PW91 gives Pb4Te3S [Pm-3m] (remark: doubtful: it includes the strain energy of another functional's geometry) an enthalpy of mixing ΔH_mix from the Fm-3m end members PbS and PbTe of 56.56 meV atom⁻¹.
PBE gives In_Cd (site 2 of 2) in ordered Mg0.25Cd0.75S [Amm2] (16.7% In) an a-axis lattice constant of 4.184 Å, a b of 8.370 Å, a unit-cell edge length c of 11.82 Å, a ⟨dNN⟩ (dopant site, 4-fold coordination) of 2.603 Å and an atomic volume change ΔΩ/Ω0 of 2.281 %.
PBEsol gives a (110)-oriented MnFe2Co surface [P4mm] (5.9 Å film) a surface energy σ of 3.0 J/m².
PBEsol predicts that P_C (site 1 of 2) in ordered Si2.5Ge0.5C2 [I-4m2] (12.5% P) has a density of states within about 0.4 eV of the Fermi energy of 0.171 states/eV per atom.
PBEsol predicts that Hf_Ti in TiAg3 [Pm-3m] (25% Hf) has a spin polarization near the Fermi level of 36.77 % and a largest local spin magnetic moment μ_spin of 1.300 μB.
vdW-DF-C09 predicts that ZrTiGe2Si2 [C2] has a density of states within about 0.4 eV of the Fermi energy of 0.365 states/eV per atom.
r²SCAN gives a (100)-oriented Ta2NbC3 surface [C2/m] (6.7 Å film) (remark: doubtful: it includes the strain energy of another functional's geometry) a surface energy σ of 1.6 J/m².
Experiment gives Nb2O5 (phase not stated) a density of 4.47 g/cm³. r²SCAN predicts that Nb2O5 [Cm] has a ρ_calc of 4.915 g/cm³, a ⟨dNN⟩ of 1.916 Å, an a-axis lattice constant of 12.69 Å, a b of 7.002 Å, a unit-cell edge length c of 7.159 Å and a conventional unit cell angle β of 122.1 degrees.
r²SCAN+rVV10 predicts that a (001)-oriented pyrite-type AuSb2 surface (6.7 Å film) has a density of states within about 0.2 eV of the Fermi energy of 0.583 states/eV per atom.
LDA predicts that Si_As (site 3 of 4) in Al6PAs4Sb [P3m1] (1 in 16) has a calculated maximum gap around the Fermi energy of 0.657 eV and a calculated energy gap between occupied and unoccupied states of 0.000 eV.
HSE06 gives the (11-20) surface of MnHgSeTe [P3m1] (8.8 Å film) (remark: not the ground state; doubtful: this k-mesh is coarse for a metal) an ionisation energy of 5.5 eV.
LDA gives an atomically thin sheet of SnBiSbTe4 [R3m] (1 layer) a calculated Eg (direct) of 0.816 eV.
PBE+D3(BJ) predicts that an atomically thin sheet of 1T-PtSe2 (2 layers) has an EA of 4.6 eV.
revTPSS gives a neutral Al vacancy in wurtzite AlN [P63mc] (36-atom cell, N-rich) (remark: doubtful: it includes the strain energy of another functional's geometry) a ΔEf of 6.3 eV.
PBEsol gives thortveitite-type Mg2P2O7 an a-axis lattice constant of 6.447 Å, a b of 8.302 Å and a unit-cell edge length c of 4.511 Å.
r²SCAN gives YLuO3 [R32] a ΔEf of -3.9 eV atom⁻¹.
optB88-vdW predicts that W substituting for Mo in MoGeSi [Cmcm] (12.5% W) has a density of states within about 0.4 eV of the Fermi energy of 0.196 states/eV per atom.
SevenNet-l3i5 (machine-learned potential) gives VPd3Ni2SiGe2 [Pm] a S-wave velocity of the polycrystalline material of 2.132 km s⁻¹ and a Debye temperature ΘD from the average sound velocity of 298.3 K.
Experimentally, MgGeN2 (Pna21) has a band gap of 4.28 eV (film, optical transmittance). RPBE predicts that a (11-20)-oriented MgGeN2 surface [P3m1] (4.8 Å film) has a calculated bandgap energy of 0.9 eV.
r²SCAN predicts that the (110) surface of cubic KBH4 [F-43m] (9.4 Å film) has an ionisation energy of 6.8 eV.
PBE predicts that the (110) surface of ScVSi4 [F222] (4.1 Å film) (remark: doubtful: it includes the strain energy of another functional's geometry) has a surface energy σ of 1.2 J/m².
rSCAN gives GeBi2Te4 [R3m] a direction-averaged hole mass mh (harmonic mean) of 0.390 m0.
PBEsol predicts that an atomically thin sheet of Zr2VWS8 (remark: not the ground state) has a calculated bandgap energy of 0.0 eV.
PBE predicts that S_Se^× in ordered ZnS0.5Se0.5 [P-4m2] (32-atom cell) has a calculated maximum gap around the Fermi energy of 1.500 eV and a calculated energy gap between occupied and unoccupied states of 1.500 eV.